crystal; space group; system; method; remark; V/N [Å3/atom]; lab value
orthorhombic SnGeSi₂O₈; Cmm2; -0.8% biaxial strain in the (100) plane; PBEsol; -; 9.1; -
hexagonal YNi₄B; P6/mmm; -; PBEsol; -; 12.0; -
orthorhombic HgPbSSe; Pmm2; -; SevenNet-0 (machine-learned potential); -; 33.0; -
monoclinic CuZn₂O₃; C2; -; PBE; doubtful; 12.2; -
monoclinic SnGeSb₄Se₈; Cm; -; PET-OMAD-S (machine-learned potential); -; 26.9; -
AuSn4; Ccce; -; vdW-DF-C09; -; 25.6; AuSn4 (Aea2): volume 24.84 Å³/atom (diffraction)
trigonal Mg₄AsF₅; P31m; -; PBEsol; doubtful: the cell's symmetry or starting geometry may have kept it from a lower structure; 16.0; -
MgCdCl4; P2/m; -; PET-OMat-S+D3(BJ) (machine-learned potential); -; 23.7; -
trigonal SrCd₂Sb₂; P-3m1; +0.75% biaxial strain in the (10-10) plane; PBE; -; 31.7; unstrained SrCd2Sb2 (P-3m1): volume 30.04 Å³/atom (diffraction)
ZrGeO4; Cmmm; -; MACE-MPA-0 (machine-learned potential); -; 11.5; ZrGeO4 (I41/a): volume 10.41 Å³/atom (diffraction)
orthorhombic Pb₃ZrTi₂O₉; Pmm2; -; PBEsol; -; 13.3; -
rhombohedral Pb₂SSe; R-3m; -; optB88-vdW; -; 29.3; -
half-Heusler ErNiSb; F-43m; -2.25% biaxial strain in the (001) plane; MACE-MPA-0 (machine-learned potential); -; 20.4; unstrained ErNiSb (F-43m): volume 20.55 Å³/atom (diffraction)
tetragonal K₂HgO₂; I4/mmm; -3% biaxial strain in the (110) plane; PBEsol; -; 20.0; unstrained K2HgO2 (I4/mmm): volume 21.47 Å³/atom (diffraction)
Fe2Ni5; R-3m; -; MACE-MPA-0 (machine-learned potential); -; 11.3; -
TiMnO4; Cmmm; -; PBE; -; 10.1; -
wurtzite CuI; P63mc; -; PBE+D3(BJ); -; 27.0; volume 28.51 Å³/atom (diffraction)
trigonal ThHf₂O₆; P-31m; -; PBEsol; -; 13.9; -
monoclinic Cd₄Fe₂Se₃Te₃; Pm; -; PBE; -; 30.4; -
cubic Mg₃ZnO₄; Pm-3m; -; RPBE; -; 10.1; -
rhombohedral Ti₂Pt₂GeSi; R3m; -; MACE-MPA-0 (machine-learned potential); -; 17.5; -
rhombohedral ScBiFe₂O₆; R3; spins ferromagnetic; LDA; -; 10.6; -
tetragonal SrTi₂ZrO₆; P4/mmm; at 12 GPa; r²SCAN; -; 11.0; -
layered hexagonal ScN; -; -; PBE; -; 13.5; ScN (Fm-3m): volume 10.94 Å³/atom (diffraction)